DFT results

| crystal | symmetry | case | experimental value | theory | remark | result |
|---|---|---|---|---|---|---|
| stannite Cu2ZnGeS4 | I-42m | -1% biaxial strain in the (001) plane | - | DFT-PBEsol | - | wavenumber of the lowest-lying optical phonon at the Brillouin zone centre (negative if imaginary) 80.32 cm⁻¹ |
| LaScP2 | R-3m | - | - | HSE12s | - | electronic DOS in a window of about ±0.2 eV centered on the Fermi energy 0.062 states/eV per atom |
| ordered BeSnP<sub>1.5</sub>As<sub>0.5</sub> | C2 | biaxial ε<sub>∥</sub> = +2.4%, (001) plane | - | DD-r2SCANH | - | computed band gap E<sub>g</sub> 1.43 eV |
| CuSiO3 | Pmma | +0.5% biaxial strain in the (001) plane | - | SevenNet-0+D3(BJ) (machine-learned potential) | not the ground state | wavenumber of the lowest-lying optical phonon at the Brillouin zone centre (negative if imaginary) 54.56 cm⁻¹ |
| Cd<sub>6</sub>STe<sub>5</sub> | C2/m | - | - | DFT-HSE06 | - | electronic DOS in a window of about ±0.4 eV centered on the Fermi energy 0.261 states/eV per atom |
| CsRbKBi | F-43m | - | - | r2SCANh | - | computed band gap E<sub>g</sub> 1.26 eV |
| SnGe4 | R3m | -1.6% uniaxial strain along [0001] | - | DFT-r2SCAN | - | electronic DOS in a window of about ±0.2 eV centered on the Fermi energy 0.031 states/eV per atom; ΔE vs. the undeformed cell 2.646 meV per atom; longitudinal stress in uniaxial tension (+) or compression (−) -2.107 GPa |
| Ca<sub>3</sub>Ag<sub>2</sub>Al | Cmmm | - | - | DFT-PBEsol | - | enthalpy of formation -0.26 eV atom⁻¹ |
| TiPtAl<sub>2</sub> | P4/mmm | - | - | PET-OMat-S (machine-learned potential) | - | V/N 15.5 Å^3/atom |
| Al<sub>4</sub>NP<sub>2</sub>Sb | P-4m2 | biaxial ε<sub>∥</sub> = -1.6%, (110) plane | - | DFT-r2SCAN | - | ΔE vs. the undeformed cell 4.946 meV per atom; average in-plane stress (tensile positive) -2.644 GPa |
| ordered NaBeAs<sub>0.25</sub>P<sub>0.75</sub> | I4mm | at a pressure of 9 GPa | - | HSEsol | - | computed band gap E<sub>g</sub> 2.11 eV |
| Ta2NbMoS8 | Pmm2 | - | - | HSE06+D3(BJ) | - | computed band gap E<sub>g</sub> 0.00 eV |
| AlSbO4 | P21/c | - | - | MACE-MPA-0 (machine-learned potential) | - | V/N 10.6 Å^3/atom |
| wurtzite CdS | P63mc | -2% uniaxial strain along [0001] | - | MACE-MPA-0 (machine-learned potential) | - | ΔE vs. the undeformed cell 2.120 meV per atom; longitudinal stress in uniaxial tension (+) or compression (−) -1.249 GPa |
| MgTe | P4<sub>2</sub>/mnm | - | - | DFT-PBEsol | without LO-TO splitting | maximum zone-center phonon frequency (no LO-TO splitting) 273 cm⁻¹ |
| AgSbO<sub>3</sub> | C2/m | - | AgSbO3 (phase not stated): band gap 2.58 eV | DFT-r2SCAN | doubtful: two programs disagree under PBEsol | computed band gap E<sub>g</sub> 0.56 eV |
| ordered Ga<sub>0.5</sub>Al<sub>0.5</sub>P<sub>0.5</sub>As<sub>0.5</sub> | R3m | - | - | SCAN0 | - | computed min. direct gap 3.155 eV |
| wurtzite SiC | - | biaxial ε<sub>∥</sub> = -0.75%, (11-20) plane | unstrained SiC (P63mc): volume 10.34 Å³/atom (diffraction) | GFN1-xTB (tight binding) | - | V/N 11.2 Å^3/atom |
| Co<sub>2</sub>C | Pnnm | biaxial ε<sub>∥</sub> = -1.5%, (001) plane | - | PET-OMat-S (machine-learned potential) | - | wavenumber of the lowest-lying optical phonon at the Brillouin zone centre (negative if imaginary) 139.1 cm⁻¹ |
| MgSn2As2 | Cmc21 | - | - | MACE-MPA-0 (machine-learned potential) | - | enthalpy of formation -0.13 eV atom⁻¹ |
| Ag2CoSnS4 | I-42m | -0.8% biaxial strain in the (100) plane | - | r2SCAN+rVV10 | - | max. atomic spin moment m<sub>s</sub> 2.429 μB |
| ordered YSi<sub>0.75</sub>Ge<sub>0.25</sub> | Cm | - | - | DFT-r2SCAN | - | mean interatomic distance between silicon and its 2 nearest neighbouring atoms 2.529 Å; mean interatomic distance between germanium and its 2 nearest neighbouring atoms 2.583 Å |
| NiCuN | P4/nmm | at 12 GPa | - | CHGNet 0.3.0 (machine-learned potential) | without LO-TO splitting | maximum zone-center phonon frequency (no LO-TO splitting) 529 cm⁻¹ |
| AuSe<sub>2</sub> | P6<sub>3</sub>/mmc | - | - | DFT-HSE06 | - | computed band gap E<sub>g</sub> 0.00 eV |
| CdZnSeTe | Cc | - | - | DFT (LDA) | doubtful: it includes the strain energy of another functional's geometry | enthalpy of formation -0.47 eV atom⁻¹ |
| AsSBr | P2<sub>1</sub>/m | - | - | PBEsol+D3 | - | enthalpy of formation -0.53 eV atom⁻¹ |
| NbRh5 | Cmmm | -2.4% biaxial strain in the (001) plane | - | DFT-PBEsol | - | electronic DOS in a window of about ±0.2 eV centered on the Fermi energy 0.796 states/eV per atom; ΔE vs. the undeformed cell 24.96 meV per atom; average in-plane stress (tensile positive) -12.33 GPa |
| MgLaCo<sub>2</sub>P<sub>2</sub> | P-3m1 | - | - | DFT-r2SCAN | - | incompressibility 125 GPa |
| BaSr2MgSi2O8 | P-3m1 | - | - | DFT-HSE06 | - | lattice parameter a 5.502 Å; length of lattice vector c 7.009 Å; mass density 4.709 g/cc; average nearest-neighbor distance 1.849 Å |
| WMoTiC<sub>3</sub> | P-6 | - | - | BEEF-vdW | - | electronic DOS in a window of about ±0.2 eV centered on the Fermi energy 0.749 states/eV per atom |
| BaCaCu | I4mm | - | - | DFT-HSE06 | - | computed band gap E<sub>g</sub> 0.00 eV |
| LuAuO<sub>2</sub> | P6<sub>3</sub>/mmc | - | - | optB88-vdW+U | - | computed band gap E<sub>g</sub> 2.28 eV |